Simulation summary

Q: What does r2SCAN+rVV10 give for La2PbSe (lanthanum lead selenide) (space group P4/mmm, No. 123)?
A: The volume is 32 Å3/atom.

Q: What does r²SCAN give for Tl4AgGaTe4 (thallium silver gallium telluride) (space group P-42m, No. 111)?
A: The volume is 35 Å3/atom.

Task: estimate the Boltzmann equation in r2SCAN+U result for Ni5O8 (nickel oxide) (space group R-3m, No. 166) (temperature: 300).
Answer: mean phonon Γ/ω at 300 K (r2SCAN+U BTE) 0.66 % and proportion of κ_lat due to intermode phonon tunnelling at 300 K (Boltzmann transport, r²SCAN+U) 1.08 %

Q: What does SCAN give for ZrNb2ON4 (space group Cmc21)?
A: The volume is 13 Å3/atom.

Task: estimate the r²SCAN result for Zr3TaC4 (zirconium tantalum carbide) (space group Cmmm, No. 65).
Answer: Fermi velocity (RMS average) 8.22 10⁵ m/s, plasma frequency along the a axis 5.20 eV, intraband plasma frequency for b-axis polarisation 5.26 eV and c-axis plasma energy ħω_p 5.22 eV

Task: estimate the r2SCAN+rVV10 result for K3Mo2O7 (space group I4/mmm).
Answer: modulus of elasticity in shear 58 GPa and tensile modulus 148 GPa

Task: estimate the an index that was given by hand result for CaMg2N2 (space group P-3m1) (gap: HSE06, wavelength: 193, period: 100, width: 30, height: 150) (remark: with an index that was given by hand).
Answer: wire-grid transmission for the passed polarisation at 193 nm 28 %, 193 nm refractive index (RI) of the film 2.21 and imaginary part of the film's refractive index at 193 nm 1.17

As measured, CuRhO2 (R-3m) has a volume of 11.71 Å³/atom (diffraction).
Q: What does HSE give for 3R-CuRhO2?
A: The volume is 12 Å3/atom.

Q: What does r2SCAN+D4 give for Ge1 O4 Se1 (space group Pnma, No. 62)?
A: The bulk modulus B0 is 118 GPa.

Task: estimate the r²SCAN result for the (131) surface of TiAl9 (space group Cmmm).
Answer: E_surf 1.1 J/m^2

Q: What does GGA-PBEsol give for CaZn2As2 (calcium zinc arsenide) (space group P-3m1, No. 164) (temperature: 300)?
A: The largest eigenvalue of the κl tensor at 300 K (Peierls–Boltzmann equation, DFT-PBEsol) is 5.37 W/mK, the PBEsol-BTE mean phonon thermal conductivity at 300 K neglecting phonon-isotope scattering is 4.69 W/mK, the four-phonon scattering fraction for heat-carrying phonons at 300 K (BTE, PBEsol) is 9.2 %, the mean free path at which the normalised cumulative κph reaches 0.5 at 300 K in PBEsol BTE calculations is 37.8 nm, the lattice thermal conductivity along the a axis at 300 K from the Boltzmann transport equation with the PBEsol functional is 5.37 W/mK and the BTE-calculated LTC parallel to the b axis at 300 K using the PBEsol functional is 5.37 W/mK.

Task: estimate the Meep, on r2SCAN with the gap of HSE06 result for N15 Nb5 O5 Ta2 Zr5 (space group Cm, No. 8) (gap: HSE06).
Answer: best focus (BF) difference between two pitches on the photomask 6.7 nm and image contrast of the mask's dense lines 99.2 %

Q: What does r2SCAN+rVV10 give for ordered BaSn2Te2.5Se0.5 (space group P-3m1, No. 164)?
A: The mass density is 5.91 g cm⁻³, the signed distance to the hull of all other phases (positive above) is 36 meV per atom and the cohesive energy per atom is 3.70 eV atom⁻¹.

Task: estimate the Boltzmann equation in PET-MAD, on a structure that the potential relaxed and DFT didn't result for Ba1 Ga1 N1 O1 (space group Pbca, No. 61) (temperature: 300).
Answer: average lattice thermal conductivity at 300 K from the Boltzmann transport equation with a machine-learned potential 1.17 W/mK, lattice contribution to the thermal conductivity at 300 K, maximum over all directions (Boltzmann transport, machine-learnt potential) 1.42 W/mK, lattice thermal conductivity along the least conductive direction at 300 K (BTE, machine-learned potential) 0.97 W/mK, κL,max/κL,min at 300 K (MLIP, BTE) 1.46, κL,avg (300 K, isotopically pure, BTE, MLIP) 1.17 W/mK and mean ratio of phonon linewidth to phonon frequency at 300 K from the Boltzmann equation with MLIP force constants 4.12 %

Q: What does r²SCAN give for C1 N2 Sc2 Ti1 (space group P-3m1, No. 164)?
A: The net magnetization is 0.0 μB per atom.

Q: What does HSE give for Br1 H4 K3 Ni1 (space group P4/nmm, No. 129)?
A: The calculated minimum direct energy gap is 3.26 eV.

Q: What does r²SCAN give for the (110) facet of La4 N1 O3 (space group Pm-3m, No. 221)?
A: The E_surf is 1.1 J/m^2.

Q: What does r²SCAN give for Ti2Be3Ge (space group P63/mmc) (remark: the magnetic order is undecided)?
A: The largest atom-resolved magnetic moment is 0.65 μ_B, the magnetization is 0.28 T, the modulus of the electron spin polarization P(EF) is 45 % and the FM stabilisation energy against the most favourable competing order is 4 meV per magnetic atom.

Task: estimate the r2SCAN, Reuss's bound at 300 K result for the Sm-Mg-Ga-Al compound Sm4MgGa6Al6 (space group Im-3m, No. 229).
Answer: bulk modulus in the Reuss approximation at T = 300 K from the r2SCAN meta-GGA 69.5 GPa

Q: What does r2SCAN+rVV10 give for the (1-11) surface of Ga3OCl5 (space group P-1)?
A: The E_surf is 0.1 J/m^2.

Q: What does r²SCAN give for the Fe-Ga compound Fe7Ga (space group Im-3m, No. 229)?
A: The largest atom-resolved magnetic moment is 2.75 μ_B, the magnetization is 2.20 T, the modulus of the electron spin polarization P(EF) is 29 % and the FM stabilisation energy against the most favourable competing order is 163 meV per magnetic atom.

Q: What does r²SCAN give for Sc4C3 (space group I-43d)?
A: The ΔEf is -0.6 eV atom⁻¹.

Task: estimate the Boltzmann transport with scattering in proportion to the density of states (r2SCAN's bands fitted to HSE06's, with spin-orbit coupling) result for AgInS2 (silver indium sulfide) (space group Pna21, No. 33) (temperature: 600, bands: hse06, doping: 19).
Answer: Seebeck coefficient at 600 K and an electron concentration of 10¹⁹ cm⁻³ (scattering rate proportional to the DOS) -124 μV K⁻¹ and S (p = 10¹⁹ cm⁻³, T = 600 K, 1/τ ∝ DOS) 364 μV K⁻¹

Q: What does HSE give for Gd6WO12 (gadolinium tungsten oxide) (space group R-3, No. 148)?
A: The calculated minimum direct energy gap is 4.46 eV and the calculated E_gap with SO coupling is 4.27 eV.